sX-LDA predicts that FrAsSe3 (P2_1) has a computed band gap Eg of 1.85 eV.

r2SCAN+D3(BJ) predicts that CuBiO2 (C2/m) has a computed band gap Eg of 1.13 eV.

rMS-RPBEl gives AlInGa4SeS5 (Cm) a computed band gap Eg of 1.87 eV.

HSE06+D3 predicts that an atomically thin sheet of Li2TeI6 (R-3) (2L) has a computed band gap Eg of 2.80 eV.

N12-SX predicts that RbSn2Br5 (I4/mcm) has a computed band gap Eg of 3.24 eV. As measured, it has an optical gap of 3.2 eV (powder, optical spectroscopy).

HISS+SOC predicts that a (10-10) slab of Pd2AuCuSn4 (~11 Å thick, outermost Sn replaced by In) has a computed band gap Eg of 0.00 eV.

HSE06 gives the (0 1 0) face of La2WMoC3 (Cm) (film thickness 5.1 Å) a computed band gap Eg of 0.00 eV.

r2SCAN-L predicts that In3GaAl8As12 (Cm) has a computed band gap Eg of 1.49 eV.

HSE06 predicts that the (11-20) face of SrAuAs (P-6m2) (film thickness 8.9 Å) has a computed band gap Eg of 0.69 eV.

LDA predicts that LaYGeSe (R3m) has a computed band gap Eg of 0.00 eV.

r2SCAN gives LaZnGe (I-4m2) a computed band gap Eg of 0.00 eV.

HSE06 predicts that the (1 1 0) face of Nb3SiN (Cmcm) (film thickness 12.5 Å) has a computed band gap Eg of 0.00 eV.